Calculated properties

PBEsol gives lautite (CuAsS) (Pnma) a density of states N(E) averaged over approximately E_F ± 0.4 eV of 0.105 states/eV per atom.
r2SCAN gives aluminum at the germanium position in ordered TaWGe0.5Si3.5 (Cm) (site fraction 1/4) a density of states N(E) averaged over approximately E_F ± 0.4 eV of 0.227 states/eV per atom.
rSCAN gives epsilon-FeSi-type NiSi a density of states N(E) averaged over approximately E_F ± 0.4 eV of 0.322 states/eV per atom.
RPBE predicts that a neutral nickel vacancy in NiCo3Si4 (R3) (cell size N_atoms = 32) has a density of states N(E) averaged over approximately E_F ± 0.4 eV of 0.363 states/eV per atom.
r2SCAN gives W3MoS2Te6 (Pm) a density of states N(E) averaged over approximately E_F ± 0.4 eV of 0.249 states/eV per atom.
rev-vdW-DF2 gives WTaS3Te (P3m1) (remark: doubtful) a density of states N(E) averaged over approximately E_F ± 0.4 eV of 0.385 states/eV per atom.
LDA predicts that antimony at the tellurium position (site 4 of 4) in orthorhombic WTe2 (dopant: Sb, 12.5%) has a density of states N(E) averaged over approximately E_F ± 0.4 eV of 0.306 states/eV per atom.
PBE predicts that LuTe (P63/mmc) has a density of states N(E) averaged over approximately E_F ± 0.4 eV of 0.685 states/eV per atom.
LDA predicts that Zr substituting for Hf in HfVSi (P4/nmm) (12.5% Zr) has a density of states N(E) averaged over approximately E_F ± 0.4 eV of 0.497 states/eV per atom.
optB88-vdW gives a neutral molybdenum vacancy (site 1 of 2) in VMo2WS8 (Cm) (cell size N_atoms = 24) a density of states N(E) averaged over approximately E_F ± 0.4 eV of 0.292 states/eV per atom.
PBEsol gives yttrium at the scandium position in AlSc3 (P63/mmc) (dopant: Y, 16.7%) a density of states N(E) averaged over approximately E_F ± 0.4 eV of 1.287 states/eV per atom.
PBEsol predicts that MoN (P63/mmc) (under -0.8% of biaxial strain in the (0001) plane) has a density of states N(E) averaged over approximately E_F ± 0.4 eV of 0.405 states/eV per atom.
BLYP gives A15 Nb3Ga (Pm-3n) a density of states N(E) averaged over approximately E_F ± 0.4 eV of 1.281 states/eV per atom.
PBEsol gives gallium at the silicon position (next to 3 Nb, 5 Si and 2 W) in MoW2NbSi8 (Cmmm) (dopant: Ga, 3.12%) (remark: doubtful: the average over energy may be far from the value at the Fermi level itself, and can even change the other way) a density of states N(E) averaged over approximately E_F ± 0.4 eV of 0.249 states/eV per atom.
PBE predicts that molybdenum at the cobalt position in Co2Zr (Fd-3m) (dopant: Mo, 6.25%) has a density of states N(E) averaged over approximately E_F ± 0.4 eV of 1.227 states/eV per atom.
r2SCAN gives α-Co (P63/mmc) a density of states N(E) averaged over approximately E_F ± 0.4 eV of 0.797 states/eV per atom, a spin polarization near E_F of -66.60 % and a maximum local spin moment of 1.828 μB. Experiment gives Co (P63/mmc) an ordered moment of 1.71 μB (powder, for Co).
PBE predicts that ordered CuSe1.5S0.5 (Pm) has a density of states N(E) averaged over approximately E_F ± 0.4 eV of 0.480 states/eV per atom and an energy of mixing ΔE_mix (reference states: CuS2 and CuSe2, both in space group Pnnm) of 13.32 meV per atom.
PBE gives zinc at the cobalt position in ThCr2Si2-type Co2BaAs2 (I4/mmm) (dopant: Zn, 10%) a density of states N(E) averaged over approximately E_F ± 0.4 eV of 0.798 states/eV per atom, a spin polarization near E_F of 3.26 %, a net magnetic moment of the simulation cell (spin only) of 4.717 μB and a maximum local spin moment of 0.553 μB.
LAK predicts that Mg7Al (P-6m2) has a density of states N(E) averaged over approximately E_F ± 0.4 eV of 0.373 states/eV per atom.
RPBE gives a neutral tungsten vacancy in MoW2Ge2Si4 (Imm2) (cell size N_atoms = 27) a density of states N(E) averaged over approximately E_F ± 0.4 eV of 0.177 states/eV per atom.
LDA gives a neutral copper vacancy in CuGeAs (F-43m) (cell size N_atoms = 24) a density of states N(E) averaged over approximately E_F ± 0.4 eV of 0.309 states/eV per atom.
r2SCAN gives MoSi2-type Hf2Cu (I4/mmm) (under -0.8% of biaxial strain in the (001) plane) a density of states N(E) averaged over approximately E_F ± 0.4 eV of 0.503 states/eV per atom.
r2SCAN predicts that tin at the arsenic position (site 1 of 2) in ordered Cu2Sb0.25As0.75 (Amm2) (site fraction 1/6) has a density of states N(E) averaged over approximately E_F ± 0.4 eV of 0.306 states/eV per atom.
PW91 predicts that Al substituting for Si in Ge2SiC (P3m1) (1 in 9) has a density of states N(E) averaged over approximately E_F ± 0.4 eV of 0.180 states/eV per atom.